Task: estimate the PBEsol result for the (11-20) surface of TiWC (P3m1) (4.5 Å film).
Answer: WF 3.72 eV

Task: estimate the PBEsol result for a (110) film of Ti2HgSn (about 7 Å thick ({101} on the underlying tetragonal axes), with Pb for the outermost Hg).
Answer: DOS within ~0.2 eV of E_F 0.930 states/eV per atom

Task: estimate the LDA result for a sheet of alpha-PbO (P4/nmm) (1 layer).
Answer: calculated direct band gap 2.584 eV
Experimentally, bulk PbO (P4/nmm) has a smallest direct gap of 2.84 eV (300 K, optical absorption).

Task: estimate the PBE+D3(BJ) result for the (11-20) surface of LaAgO2 (P63/mmc) (7.7 Å film).
Answer: ionization energy 4.11 eV